Computed values

r²SCAN+SOC run on orthorhombic ZrCoSi(0 0 1) [Pnma, orthorhombic], 10.6 Å film (remark: doubtful: it includes the strain energy of another functional's geometry) finished: specific surface energy = 2.68 J m-2
PET-OMAD-S (machine-learned potential) run on Zn2InSb2 [P-3m1], (11-20) surface, 8.6 Å film finished: specific surface energy = 0.45 J m-2
TM run on rhombohedral KBiTe2(11-20) [R-3m, rhombohedral], 6.8 Å film finished: ionization potential = 4.24 eV
LDA run on Sn5STe4 [R-3m] finished: computed band gap Eg = 0.00 eV
SCAN+rVV10 run on tetragonal Ca3Pd4Al4 [I-42m, tetragonal], neutral Al vacancy, 33-atom cell, from the pure elements (remark: doubtful: it includes the strain energy of another functional's geometry) finished: E_form = 2.19 eV
r2SCAN run on trigonal Cd3STe2(11-20) [P3m1, trigonal], 8.9 Å film finished: ionization potential = 5.73 eV
r2SCAN run on monoclinic BaSbP2 [C2/m, monoclinic] finished: computed band gap Eg = 0.00 eV
HSE06 run on orthorhombic Pd5Al3 [Pbam, orthorhombic], Cd incorporated on the Pd sublattice (next to 6 Al and 7 Pd), 1 in 20 finished: DOS near EF (about ±0.4 eV) = 0.280 states/eV per atom
r2SCAN run on GaAl7Sb8 [P1], neutral Al vacancy (site 2 of 7), 48-atom cell, from the pure elements (remark: doubtful) finished: E_form = 3.13 eV
HSEsol run on stishovite (SiO2) [P4_2/mnm, tetragonal] finished: computed band gap Eg = 7.73 eV [experimental value: optical gap = 8.75 eV (single crystal, 290 K, optical absorption threshold)]
rSCAN run on trigonal VW2CN2 [P3m1, trigonal], neutral interstitial O atom, 24-atom cell, from the pure elements (remark: doubtful: it includes the strain energy of another functional's geometry) finished: E_form = 4.27 eV
HISS run on orthorhombic Pb4CdS5(1 0 0) [Immm, orthorhombic], 4.1 Å film (remark: doubtful: it includes the strain energy of another functional's geometry) finished: specific surface energy = 0.18 J m-2
r2SCAN run on cubic Co8N(1 1 1) [Fm-3m, cubic], 4.1 Å film finished: magnetic moment per atom = 1.68 μB/atom
LDA run on monoclinic SrCaAuN [P2_1/m, monoclinic], Pb incorporated on the Ca sublattice, 1 in 8 (remark: doubtful: the moment doesn't fit the electron count, so bands are partly filled on this k-mesh) finished: computed highest occupied to lowest unoccupied eigenvalue gap = 0.000 eV
PBEsol run on Ta3Ir [Pm-3n] finished: DOS near EF (about ±0.4 eV) = 0.562 states/eV per atom
HSE06 run on rhombohedral Sr2NiCu [R3m, rhombohedral] finished: DOS near EF (about ±0.4 eV) = 0.522 states/eV per atom
r²SCAN+SOC run on rhombohedral MgPt3Ga3(10-11) [R-3, rhombohedral], 11.0 Å film finished: WF = 4.59 eV
r²SCAN+SOC run on orthorhombic Ca2HfO4(1 0 0) [Pbam, orthorhombic], 11.4 Å film finished: specific surface energy = 1.57 J m-2
HSE06 run on monoclinic PtNiCu2Al6 [Cm, monoclinic] finished: DOS near EF (about ±0.4 eV) = 0.179 states/eV per atom
PBEsol run on SrMgPt2Sn [I-4m2] finished: average volume per atom = 21.8 Å³/atom
r2SCAN run on PtCuAl4 [C2/m], (100) surface, 20.2 Å film finished: DOS near EF (about ±0.2 eV) = 0.359 states/eV per atom
r²SCAN+rVV10 run on orthorhombic Ca2SnO4 [Pbam, orthorhombic], vanadium incorporated on the Sn sublattice, 1 in 4 finished: net spin magnetisation per cell = 1 μ_B, maximum site-projected spin moment = 0.845 μ_B
PBEsol run on In3NPSb [Cm], neutral Sb vacancy (site 1 of 2), 36-atom cell finished: DOS near EF (about ±0.4 eV) = 0.122 states/eV per atom
HSE06 run on tetragonal SrPbSe2 [P4/mmm, tetragonal] finished: computed band gap Eg = 1.30 eV